Computed values

Formula  Space group  System  experiment  Theory  Computed energy band gap [eV]
In3PAs2  C222  -  In3PAs2 (alloy, F-43m): band gap = 0.7 eV (0 K, transmission edge and photoluminescence)  PBEsol  0.00
AlGa2PAs2  I-4m2  under biaxial strain of -3.6% in the (100) plane  -  LDA  0.52
tin disulfide (SnS2)  -  two-dimensional (2D) nanosheet, uniaxial ε = +4% along the shortest lattice translation  -  PBE  1.35
BiSbSeTe2  C2/m  under biaxial strain of -0.8% in the (100) plane  -  PBEsol+D3(BJ)  0.16